DFT results

* merwinite (Ca₃MgSi₂O₈): r2SCAN net spin moment 0.00 Bohr magnetons per atom
* Ga₄GeS₄ (I4̄): r2SCAN average electron effective mass 0.21 m₀
* Ca₂N (R3̄m): r2SCAN V/N 24.0 Å³/atom; vs experimental value: volume 24.02 Å³/atom (298 K, diffraction)
* Hf₃GeO₈ (P1): r2SCAN E_form -3.26 eV per atom
* α-Hg3S2Cl2 (I213): DD-RSH-CAM with spin-orbit coupling calculated VBM–CBM gap 3.91 eV; vs experimental value: band gap 2.56 eV (indirect)
* InNbS₂ (R3̄m): r2SCAN E_form -0.93 eV per atom
* Ta₄MoTe₂ (I4/mmm): r2SCAN+rVV10 V/N 20.6 Å³/atom
* Ge₃Ir₂Se₃ (R3̄): r2SCAN+rVV10 mh* along the heaviest direction 0.09 m₀, energy separation between the highest and second-highest valence bands at the VBM k-point 0.99 eV, smallest splitting between the lowest and next conduction bands near the conduction band minimum 0.00 eV, minimum VB1–VB2 splitting over states near the VBM 0.92 eV, energy separation between the CBM and the opposite-spin conduction band edge 0.00 eV, abs(Ev↑ − Ev↓) 0.00 eV
* MnFe₂As (P4/mmm): r2SCAN net spin moment 2.19 Bohr magnetons per atom
* rock salt YN, temperature: 300: Boltzmann equation in PET-MAD, on a structure that the potential relaxed and DFT didn't wave-like tunneling fraction of κL at 300 K from the Boltzmann transport equation with a machine learning potential 1 %, four-phonon scattering fraction for heat-carrying phonons at 300 K (BTE, MLIP) 8 %, Λ50 at 300 K (phonon BTE, MLIP) 35.7 nm
* LiBeP (P6₃mc): r2SCAN+rVV10 net spin moment 0.00 Bohr magnetons per atom
* La₂YbPd₂ (Cmmm): r2SCAN crystal density 7.80 g/cm³, energy above the lowest-energy combination of other phases 37 meV atom⁻¹, E_coh 4.29 eV per atom, electronic density of states at the Fermi level N(EF) 0.85 per eV per atom
* B19 AuCd (Pmma): LDA E_form -0.20 eV per atom; vs experimental value: AuCd (phase not stated): formation enthalpy -9.28 kcal/mol (298.15 K)
* 1T-LiTiS₂ (P3̄m1): r2SCAN V/N 16.1 Å³/atom; vs experimental value: volume 16.03 Å³/atom (diffraction)
* MgPt₃O₆ (Cmmm): HSE06 calculated smallest direct band-gap energy Eg,dir 1.41 eV, crystal density 10.61 g/cm³, energy above the lowest-energy combination of other phases -59 meV atom⁻¹
* LaTeCl (Pnma): a calculation of effective masses (r2SCAN on HSE06+D3's structure, without spin-orbit coupling) average effective mass of holes 0.86 m₀, DOS effective mass of electrons mde 0.51 m₀, minimum directional electron effective mass 0.41 m₀, largest principal value of the conduction-band effective mass tensor 0.71 m₀, energy separation to the next conduction band at the CBM 0.96 eV, m*_DOS,h 1.02 m₀
* SnF₂ (Fdd2): r2SCAN static εr 15.2
* FeOCl-type ZrNBr: r2SCAN+D4 (remark: or more) largest principal value of the conduction-band effective mass tensor 50 m₀
* SnGeTeI₂ (P3m1): r2SCAN+rVV10 crystal density 5.53 g/cm³, energy above the lowest-energy combination of other phases 53 meV atom⁻¹, E_coh 2.88 eV per atom
* MgPt₂Al₂ (P3̄m1), wavelength: 633, thickness: 10: PBE lowest of the three principal plasma energies 5.89 eV, reflectance at 633 nm 44 %, Q_LSP (−ε′/ε″) at 633 nm 0.14, perceptual lightness L* 72, a* (redness/greenness) -2, colour coordinate b* -9
* KHg2In2 (I4/mmm): linear response in PBEsol electron-phonon coupling constant 0.77
* KMo3S3 (P63/m), wavelength: 633, thickness: 10: PBEsol colour coordinate b* -5, chroma 6, fraction of incident solar radiation absorbed by a flat surface 62 %, visible light transmittance of a film 10 nm thick 30 %, energy width of the hyperbolic regime 0.42 eV, difference in reflectivity between polarization directions at a wavelength of 633 nm 14 points
* NaLi2Sb (I-4m2): DD-RSH-CAM with spin-orbit coupling calculated VBM–CBM gap 1.18 eV
* MoSi (Pm3̄m): PBEsol E_form -0.18 eV per atom
* K2Sc2As2O7 (P-3m1): r2SCAN+rVV10 E_form -2.44 eV per atom
* CuZnTeI (P3m1): HSE06 calculated VBM–CBM gap 2.33 eV
* Nd₂Ti₃O₉ (Pnma): r2SCAN (remark: 4f moments left out) net spin moment 0.00 Bohr magnetons per atom
* SbSBr (C2/m): HSE06+D3 V/N 25.5 Å³/atom; vs experimental value: SbSBr (Pnma): volume 26.18 Å³/atom (diffraction)
* LuGaAl2 (P4/mmm): r2SCAN V/N 17.9 Å³/atom
* double perovskite Ba₂MgOsO₆: r2SCAN, from the optical spectrum intraband plasma frequency 1.60 eV
* zinc-blende ZnS (F-43m), temperature: 300, bands: hse06, carriers: holes, doping: 19: strained cells' levels (r2SCAN, without spin-orbit coupling) deformation potential constant for holes 2.0 eV
* Cs₄Ag₃Cl₃ (R3̄m), wavelength: 633, thickness: 10: r2SCAN colour coordinate b* 61, chroma 63, fraction of incident solar radiation absorbed by a flat surface 54 %, visible light transmittance of a film 10 nm thick 93 %, energy width of the hyperbolic regime 1.57 eV, difference in reflectivity between polarization directions at a wavelength of 633 nm 42 points